Calculated properties

formula; space group; case; method; remark; result; expt.
litharge (lead(II) oxide); -; (001) biaxial strain, ε_∥ = -1.5%; HSE06@PBE; -; "calculated maximum gap around the Fermi energy 1.895 eV; calculated gap between the highest occupied and lowest unoccupied levels 1.895 eV"; unstrained PbO (P4/nmm): band gap 1.94 eV (300 K, optical absorption)
GeNi4Si; Pmn21; -; PET-OMat-S (machine-learned potential); -; E_form -0.42 eV/atom; -
BiF2N2Sb; C2/c; -; r2SCAN+D3(BJ)+SOC; -; calculated bandgap energy 1.92 eV; -
1T-hafnium diselenide; P-3m1; atomically thin sheet, 3-layer stack; HSE06; -; calculated bandgap energy 1.05 eV; bulk HfSe2 (P-3m1): band gap 1.13 eV
rock-salt NaF; Fm-3m; (001) surface, 9.4 Å film; SevenNet-l3i5 (machine-learned potential); -; surface energy σ 0.27 J m-2; -
ZrTa5C6; C2/m; (100) surface, 4.8 Å film; PBE; -; "mean nearest-neighbour (NN) spacing 2.189 angstrom; film thickness (nucleus to nucleus) 3.255 angstrom; shortest interatomic contact 2.126 angstrom"; -
CoNiSi4; P4/mmm; -; PBEsol; -; DOS within ~0.2 eV of E_F 0.196 states/eV per atom; -
BaCu2As2; I4/mmm; Al substituting for Cu, 1 in 10; PBEsol; -; DOS within ~0.4 eV of E_F 0.428 states/eV per atom; -
Tl3AsSe3; R3m; (11-20) surface, 9.7 Å film; PBEsol; -; ionization energy 4.66 eV; -
Cd2HgF6; Immm; -; PET-MAD-S 1.6 (machine-learned potential); without LO-TO splitting; highest-frequency Γ mode without LO–TO splitting 386 cm-1; -
stishovite (silica); -; (100) surface, slab thickness = 8.4 Å; SevenNet-l3i5 (machine-learned potential); -; surface energy σ 1.03 J m-2; SiO2 (amorphous): mean surface energy 0.259 J/m² (296 K, surface enthalpy, dried precipitated silica gel, heat of solution calorimetry)
Rb2CO3 (rubidium carbonate); P63/mcm; (10-11) surface, slab thickness = 4.1 Å; PBE; -; calculated bandgap energy 2.60 eV; -